According to PET-OMAD-S (machine-learned potential), NaLaIn2I6 in R3, #146 has a lowest optical phonon at the zone centre (negative if imaginary) of -42.00 cm⁻¹.
At the DFT-LDA level, PbZnSnTe3 in Imm2, #44 shows a volume of 28.2 Å³/atom.
According to mBEEF, WTi2C3 in Amm2, #38 has a density of states within about 0.2 eV of the Fermi level of 0.602 states/eV per atom.
At the GGA-PBEsol level, rutile-type RuO2 shows a volume of 10.3 Å³/atom. As measured, RuO2 (P42/mnm) has a volume of 10.45 Å³/atom (diffraction).
At the MACE-MPA-0 (machine-learned potential) level, TiN (under biaxial strain of -2.4% in the (111) plane) shows a volume of 9.2 Å³/atom. When unstrained TiN (Fm-3m) is measured, the volume is 9.49 Å³/atom (diffraction).
At the r2SCAN+SOC level, La3Y3MgIn2Al3 in Imm2, #44 shows a volume of 27.2 Å³/atom.
At the DFT-LDA level, WMo2Ta in P4/mmm, #123 shows a theoretical band gap of 0.00 eV.
At the r²SCAN level, Ru2CuAl3 in P4/mmm, #123 shows a density of 7.271 g/cm³, a mean distance to the nearest neighbour of 2.546 Å, a lattice constant a of 3.037 Å, a lattice constant c of 8.586 Å and a mean distance from the Cu site to its 8 nearest neighbours of 2.615 Å.
At the HSE level, PdAgN2 in P6_3/mmc, #194 shows a volume of 12.4 Å³/atom.
According to HSE, MnHfF6 in R-3, #148 has an electron effective mass of 0.61 m_e.
According to GGA-PBEsol, RhSn2 in I4/mcm, #140 has a resistivity times mean free path, ρλ (along c) of 20.01 10⁻¹⁶ Ω m².
According to HSE, La4Pt4MgCd in C2/m, #12 has a formation energy of -1.04 eV/atom.